{"formula": "Cd2Sn2ZnSe5", "sg": "R3m", "case": "at 4.5 GPa", "xc": "r2SCAN", "a-axis length [Å]": 3.973, "c [Å]": 49.01, "density ρ [g/cc]": 6.860, "average nearest-neighbour interatomic distance [Å]": 2.789, "shortest center-to-vertex distance in the Se coordination polyhedron [Å]": 2.664, "longest Se bond length in the first coordination shell [Å]": 2.914}
{"formula": "monoclinic GaTe", "sg": "C2/m", "experiment": "a = 17.404, b = 4.077, c = 10.456 Å (on the paper's own axes), density 5.44 g/cm³ (monoclinic)", "xc": "r2SCAN+D3(BJ)", "a-axis length [Å]": 17.57, "b [Å]": 4.087, "c [Å]": 10.53, "density ρ [g/cc]": 5.391, "average nearest-neighbour interatomic distance [Å]": 2.540, "conventional-cell β [°]": 105.2}
{"formula": "ilmenite-type MgGeO3", "sg": "R-3", "case": "+0.5% uniaxial strain along [0001]", "experiment": "unstrained MgGeO3 (R-3): a = 4.938, c = 13.743 Å (diffraction); unstrained MgGeO3 (ilmenite, R-3): density 4.97 g/cm³", "xc": "HSE06", "a-axis length [Å]": 4.932, "c [Å]": 13.81, "density ρ [g/cc]": 4.964, "average nearest-neighbour interatomic distance [Å]": 1.892, "shortest center-to-vertex distance in the Ge coordination polyhedron [Å]": 1.860, "longest Ge bond length in the first coordination shell [Å]": 1.945}
{"formula": "Hf4N3", "sg": "R-3m", "case": "+3% isotropic strain within the (0001) plane", "experiment": "unstrained Hf4N3 (rhombohedral, R-3m): a = 3.214, c = 31.16 Å", "xc": "r2SCAN", "a-axis length [Å]": 3.299, "c [Å]": 30.45, "density ρ [g/cc]": 13.12, "average nearest-neighbour interatomic distance [Å]": 2.274, "shortest center-to-vertex distance in the N coordination polyhedron [Å]": 2.249, "longest N bond length in the first coordination shell [Å]": 2.316}
{"formula": "tetragonal Mo5Si3", "case": "ε_[110] = -0.75%, uniaxial", "experiment": "unstrained Mo5Si3 (I4/mcm): density 8.14 g/cm³ (X-ray); unstrained Mo5Si3 (W5Si3 type, I4/mcm): a = 9.648, c = 4.913 Å", "xc": "r2SCAN", "a-axis length [Å]": 9.624, "c [Å]": 4.905, "density ρ [g/cc]": 8.245, "average nearest-neighbour interatomic distance [Å]": 2.505, "shortest center-to-vertex distance in the Mo coordination polyhedron [Å]": 2.452, "longest Mo bond length in the first coordination shell [Å]": 3.234}
{"formula": "Cs3MoO3H3", "sg": "R3", "xc": "HSE06", "a-axis length [Å]": 6.652, "c [Å]": 16.24, "density ρ [g/cc]": 4.370, "average nearest-neighbour interatomic distance [Å]": 2.167, "shortest center-to-vertex distance in the Cs coordination polyhedron [Å]": 2.916, "longest Cs bond length in the first coordination shell [Å]": 3.212}
{"formula": "AuSbSe", "sg": "C2/m", "case": "P = 6 GPa", "xc": "r2SCAN", "a-axis length [Å]": 11.61, "b [Å]": 3.687, "c [Å]": 6.797, "density ρ [g/cc]": 9.501, "average nearest-neighbour interatomic distance [Å]": 2.575, "shortest center-to-vertex distance in the Sb coordination polyhedron [Å]": 2.633}
{"formula": "YLuN2", "sg": "P-3m1", "case": "P = 8 GPa", "xc": "r2SCAN", "a-axis length [Å]": 3.364, "c [Å]": 16.48, "density ρ [g/cc]": 9.002, "average nearest-neighbour interatomic distance [Å]": 2.376, "shortest center-to-vertex distance in the Lu coordination polyhedron [Å]": 2.360, "longest Lu bond length in the first coordination shell [Å]": 2.361}
{"formula": "PdNi2AgIn2", "sg": "Cmmm", "xc": "r2SCAN", "a-axis length [Å]": 5.490, "b [Å]": 9.040, "c [Å]": 4.318, "density ρ [g/cc]": 8.698, "average nearest-neighbour interatomic distance [Å]": 2.626}
{"formula": "YCr2Si2", "sg": "I4/mmm", "case": "+2% isotropic strain within the (001) plane", "xc": "PBEsol", "a-axis length [Å]": 3.936, "c [Å]": 10.43, "density ρ [g/cc]": 5.121, "average nearest-neighbour interatomic distance [Å]": 2.538, "shortest center-to-vertex distance in the Cr coordination polyhedron [Å]": 2.413, "longest Cr bond length in the first coordination shell [Å]": 2.413}
{"formula": "TiCo4Pt", "sg": "F-43m", "case": "-0.5% biaxial strain in the (111) plane", "xc": "PBEsol", "a-axis length [Å]": 6.570, "density ρ [g/cc]": 11.21, "average nearest-neighbour interatomic distance [Å]": 2.445, "shortest center-to-vertex distance in the Co coordination polyhedron [Å]": 2.306, "longest Co bond length in the first coordination shell [Å]": 2.342, "lattice strain perpendicular to the (111) planes [%]": 0.480}
{"formula": "Ga7N3As4", "sg": "R3m", "case": "P = 8 GPa", "xc": "r2SCAN", "a-axis length [Å]": 3.572, "c [Å]": 62.05, "density ρ [g/cc]": 6.027, "average nearest-neighbour interatomic distance [Å]": 2.119, "shortest center-to-vertex distance in the N coordination polyhedron [Å]": 1.910, "longest N bond length in the first coordination shell [Å]": 2.122}
{"formula": "Mg2Hg4SSe5", "sg": "P3m1", "case": "-3% isotropic strain within the (0001) plane", "xc": "r2SCAN", "a-axis length [Å]": 4.167, "c [Å]": 21.55, "density ρ [g/cc]": 6.549, "average nearest-neighbour interatomic distance [Å]": 2.581, "shortest center-to-vertex distance in the Se coordination polyhedron [Å]": 2.555, "longest Se bond length in the first coordination shell [Å]": 2.658}
{"formula": "MnFe2Al4", "sg": "R-3m", "case": "P = 20 GPa", "xc": "PBEsol", "remark": "doubtful", "a-axis length [Å]": 4.003, "c [Å]": 17.70, "density ρ [g/cc]": 5.567, "average nearest-neighbour interatomic distance [Å]": 2.342, "shortest center-to-vertex distance in the Mn coordination polyhedron [Å]": 2.404, "longest Mn bond length in the first coordination shell [Å]": 2.621}
{"formula": "Zr4NiPt3Ge4", "sg": "Pm", "case": "ε_[010] = -1.5%, uniaxial", "xc": "r2SCAN", "a-axis length [Å]": 6.703, "b [Å]": 3.897, "c [Å]": 7.654, "density ρ [g/cc]": 10.79, "average nearest-neighbour interatomic distance [Å]": 2.577, "shortest center-to-vertex distance in the Pt coordination polyhedron [Å]": 2.497}
{"formula": "NaPrRuH6", "sg": "F-43m", "xc": "PBEsol", "a-axis length [Å]": 7.095, "density ρ [g/cc]": 5.040, "average nearest-neighbour interatomic distance [Å]": 1.885}
{"formula": "C10H6N2O2", "sg": "P-1", "xc": "r2SCAN+D3(BJ)", "a-axis length [Å]": 7.343, "b [Å]": 8.206, "c [Å]": 8.250, "density ρ [g/cc]": 1.470, "average nearest-neighbour interatomic distance [Å]": 1.168}
{"formula": "CaLaPd2As2", "sg": "P-3m1", "xc": "PBEsol", "a-axis length [Å]": 4.277, "c [Å]": 8.052, "density ρ [g/cc]": 7.051, "average nearest-neighbour interatomic distance [Å]": 2.699}
{"formula": "TiCu4", "sg": "I4/m", "case": "+1.5% biaxial strain in the (001) plane", "experiment": "unstrained TiCu4 (α, D1a, MoNi4 type, I4/m): a = 5.84, c = 3.62 Å", "xc": "r2SCAN", "a-axis length [Å]": 5.892, "c [Å]": 3.580, "density ρ [g/cc]": 8.072, "average nearest-neighbour interatomic distance [Å]": 2.576, "shortest center-to-vertex distance in the Ti coordination polyhedron [Å]": 2.596, "longest Ti bond length in the first coordination shell [Å]": 2.624}
{"formula": "CH7N7O4", "sg": "Pc", "experiment": "a = 3.599 Å (single crystal, 293 K, single-crystal X-ray diffraction, on the paper's own axes)", "xc": "HSE06+D3", "a-axis length [Å]": 3.474, "b [Å]": 7.288, "c [Å]": 13.76, "density ρ [g/cc]": 1.731, "average nearest-neighbour interatomic distance [Å]": 1.114, "conventional-cell β [°]": 93.91}
{"formula": "Tl5Br4I", "sg": "C2/m", "xc": "r2SCAN", "a-axis length [Å]": 15.80, "b [Å]": 4.784, "c [Å]": 11.68, "density ρ [g/cc]": 6.343, "average nearest-neighbour interatomic distance [Å]": 3.340, "conventional-cell β [°]": 119.4}
{"formula": "Sr2LaFe3O9", "sg": "P-3m1", "xc": "r2SCAN", "a-axis length [Å]": 5.449, "c [Å]": 6.668, "density ρ [g/cc]": 6.060, "average nearest-neighbour interatomic distance [Å]": 2.080, "shortest center-to-vertex distance in the Fe coordination polyhedron [Å]": 1.918, "longest Fe bond length in the first coordination shell [Å]": 1.932}
{"formula": "La2Cr2CSi2", "sg": "I4/mmm", "case": "P = 6 GPa", "xc": "r2SCAN", "a-axis length [Å]": 3.961, "c [Å]": 15.22, "density ρ [g/cc]": 6.258, "average nearest-neighbour interatomic distance [Å]": 2.278, "shortest center-to-vertex distance in the La coordination polyhedron [Å]": 2.541, "longest La bond length in the first coordination shell [Å]": 2.541}
{"formula": "SnGe2SiO8", "sg": "Cmmm", "case": "+0.8% uniaxial strain along [010]", "xc": "r2SCAN", "a-axis length [Å]": 6.223, "b [Å]": 6.387, "c [Å]": 5.833, "density ρ [g/cc]": 6.017, "average nearest-neighbour interatomic distance [Å]": 1.859, "shortest center-to-vertex distance in the Ge coordination polyhedron [Å]": 1.901}
{"formula": "InAl5N6", "sg": "P3m1", "xc": "r2SCAN", "a-axis length [Å]": 3.169, "c [Å]": 15.45, "density ρ [g/cc]": 4.124, "average nearest-neighbour interatomic distance [Å]": 1.902, "shortest center-to-vertex distance in the In coordination polyhedron [Å]": 2.059, "longest In bond length in the first coordination shell [Å]": 2.197}
{"formula": "YNiCuZn", "sg": "R3m", "case": "-2% uniaxial strain along [11-20]", "xc": "r2SCAN", "a-axis length [Å]": 4.167, "c [Å]": 13.60, "density ρ [g/cc]": 6.840, "average nearest-neighbour interatomic distance [Å]": 2.508, "shortest center-to-vertex distance in the Ni coordination polyhedron [Å]": 2.408, "longest Ni bond length in the first coordination shell [Å]": 3.009}
{"formula": "WTi2Si2C5", "sg": "R3m", "case": "at 5 GPa", "xc": "r2SCAN", "a-axis length [Å]": 3.154, "c [Å]": 40.71, "density ρ [g/cc]": 5.623, "average nearest-neighbour interatomic distance [Å]": 1.929, "shortest center-to-vertex distance in the Si coordination polyhedron [Å]": 1.865, "longest Si bond length in the first coordination shell [Å]": 1.915}
{"formula": "CF4", "sg": "C2/c", "case": "P = 4 GPa", "experiment": "CF4 (C2/c): a = 8.435, b = 4.32, c = 8.48 Å (diffraction, on the paper's own axes)", "xc": "r2SCAN+D3(BJ)", "a-axis length [Å]": 7.869, "b [Å]": 3.864, "c [Å]": 7.550, "density ρ [g/cc]": 2.899, "average nearest-neighbour interatomic distance [Å]": 1.321, "shortest center-to-vertex distance in the F coordination polyhedron [Å]": 1.320}
{"formula": "CF-type CaAl2O4", "case": "-1.5% isotropic strain within the (001) plane", "experiment": "CaAl2O4 (Pnma): a = 8.92, b = 2.871, c = 10.316 Å (powder, X-ray diffraction, on the paper's own axes); unstrained CaAl2O4 (phase not stated): density 2.981 g/cm³ (298 K, monoclinic)", "xc": "r2SCAN", "a-axis length [Å]": 8.781, "b [Å]": 2.825, "c [Å]": 10.42, "density ρ [g/cc]": 4.061, "average nearest-neighbour interatomic distance [Å]": 1.966, "shortest center-to-vertex distance in the O coordination polyhedron [Å]": 1.903}
{"formula": "PbHfO3", "sg": "I4/m", "case": "P = 5 GPa", "xc": "r2SCAN", "a-axis length [Å]": 12.46, "c [Å]": 3.931, "density ρ [g/cc]": 9.438, "average nearest-neighbour interatomic distance [Å]": 2.004, "⟨d_NN⟩ (Hf site, 6-fold coordination) [Å]": 2.102}
{"formula": "MnRe2O8", "sg": "P-3m1", "experiment": "a = 5.866 Å (single crystal, 295 K, single-crystal X-ray diffraction); MnRe2O8 (phase not stated): density 5.12 g/cm³", "xc": "r2SCAN+rVV10", "remark": "not the ground state", "a-axis length [Å]": 5.822, "density ρ [g/cc]": 5.311, "average nearest-neighbour interatomic distance [Å]": 1.758, "shortest center-to-vertex distance in the Mn coordination polyhedron [Å]": 2.096, "longest Mn bond length in the first coordination shell [Å]": 2.096}
{"formula": "Ta9Cu", "sg": "Cmmm", "case": "P = 4.5 GPa", "xc": "r2SCAN", "a-axis length [Å]": 3.328, "b [Å]": 4.567, "c [Å]": 22.56, "density ρ [g/cc]": 16.39, "average nearest-neighbour interatomic distance [Å]": 2.764, "shortest center-to-vertex distance in the Ta coordination polyhedron [Å]": 2.631}